When NaNbO3 (perovskite, Pbcm) is measured, the band gap is 3.3 eV.
Q: What does PBEsol give for T1-phase NaNbO3 (space group Cmcm)?
A: The theoretical electronic band gap is 1.78 eV.

Task: estimate the r2SCAN result for Bi3Sb2Se2 (space group C2/m).
Answer: average nearest-neighbor distance at the 5-coordinate Se site 3.125 angstrom

Q: What does r2SCAN+SOC give for HfRhP (space group Pnma) ((001)-plane biaxial strain: +1.5%)?
A: The mean atomic volume is 15.2 Å³ per atom.

Q: What does B3LYP give for BaOsF6 (space group R-3m)?
A: The theoretical electronic band gap is 2.30 eV.

As measured, unstrained Co2B (tetragonal I4/mcm) has an ordered moment of 0.76 μB (for Co, magnetization).
Q: What does r2SCAN give for Co2B (space group I4/mcm) ((001)-plane biaxial strain: +2.4%)?
A: The density of states N(E) averaged over approximately EF ± 0.2 eV is 0.652 states/eV per atom, the near-EF spin polarization is -67.74 % and the largest on-site spin moment is 1.484 Bohr magnetons.

Task: estimate the PBEsol result for Sr3N2 (space group C2/m) (uniaxially strained by -1.5% along [100]).
Answer: harmonic average of the effective mass of holes over crystal directions 1.413 mₑ, total energy per atom referenced to zero strain 0.517 meV/atom and uniaxial stress σ (positive in tension) -0.517 GPa

Task: estimate the rVV10 result for TiCr2S6 (space group C2/m) (+1.5% [010] uniaxial strain, lateral dimensions fixed).
Answer: mean nearest-neighbor separation 2.376 angstrom, shortest S–X distance (X in the first shell) 2.359 angstrom and maximum first-shell bond length around sulfur 2.437 angstrom

Task: estimate the MS-B86bl result for Li2HfF6 (space group P312).
Answer: formation energy from the elements -3.28 eV/atom

Q: What does TPSS give for SrBaTiVO6 (space group F-43m) (on the lattice of SrBaZrVO6)?
A: The theoretical electronic band gap is 0.00 eV.

Q: What does rMS-RPBEl give for Ni7Ga (space group I4/mmm)?
A: The density of states N(E) averaged over approximately EF ± 0.2 eV is 0.989 states/eV per atom, the near-EF spin polarization is -57.01 % and the largest on-site spin moment is 0.671 Bohr magnetons.

Task: estimate the HSE12s result for BaGdGe2 (space group Cmcm).
Answer: theoretical electronic band gap 0.00 eV

Q: What does optB88-vdW give for InGaMgO4 (space group R3m) (-0.8% biaxial strain in the (0001) plane)?
A: The mean atomic volume is 12.1 Å³ per atom.

Q: What does HSE06 give for HgGaSbTe (space group R3m)?
A: The formation energy from the elements is -0.25 eV/atom.

Task: estimate the PET-OMat-S (machine-learned potential) result for Ba4Ir4Ga2SiGe (space group I4mm).
Answer: lowest zone-center optical phonon frequency (negative if imaginary) 65.66 cm-1

Q: What does SCAN+rVV10 give for CoGaO3 (space group P63/mmc)?
A: The harmonic average of the effective mass of holes over crystal directions is 4.885 mₑ.

Q: What does PET-OMAD-S (machine-learned potential) give for wolframite-type GaTaO4 (space group P2/c) ((010)-plane biaxial strain: +2%)?
A: The mean atomic volume is 10.9 Å³ per atom.

Q: What does HSE06 give for RhSnTe (space group P21/c) ((010) plane strained biaxially by +3%, remaining dimensions unchanged)?
A: The theoretical electronic band gap is 0.54 eV.

Q: What does r2SCAN+D3(BJ) give for GeBr4 (space group I-42m) (at p = 6 GPa) (remark: doubtful)?
A: The harmonic average of the effective mass of holes over crystal directions is 0.675 mₑ.

Task: estimate the PBEsol result for BAl2P2As (space group P3m1).
Answer: theoretical minimum direct band gap 0.912 eV

Task: estimate the HSE12s result for MgCdZnHgTe4 (space group Pmm2) (-1% uniaxial strain along [010]).
Answer: theoretical electronic band gap 1.50 eV

Task: estimate the r2SCAN result for Nb2C (space group P-3m1) ((10-10)-plane biaxial strain: +1.5%).
Answer: density of states N(E) averaged over approximately EF ± 0.2 eV 0.332 states/eV per atom, Fermi velocity averaged over the Fermi surface 3.508 10⁵ m/s, total energy per atom referenced to zero strain 8.015 meV/atom and mean in-plane normal stress in the tension-positive convention 5.888 GPa

Q: What does HSE06+D3 give for BiSb3S2Se2Te2 (space group Pm) (uniaxially strained by -2.4% along [100])?
A: The unit-cell parameter a is 6.890 angstrom, the lattice parameter b is 4.090 angstrom, the unit-cell edge length c is 10.50 angstrom, the D_calc is 6.090 g/cm^3, the mean nearest-neighbor separation is 2.765 angstrom and the shortest Se–X distance (X in the first shell) is 2.939 angstrom.

Q: What does TPSS give for Ga6AlN2As5 (space group Cm)?
A: The theoretical electronic band gap is 0.21 eV.

Task: estimate the MS-PBEl result for Zr2VMnGe2 (space group P-4m2) (remark: doubtful).
Answer: density of states N(E) averaged over approximately EF ± 0.2 eV 0.426 states/eV per atom, near-EF spin polarization 3.88 % and largest on-site spin moment 2.691 Bohr magnetons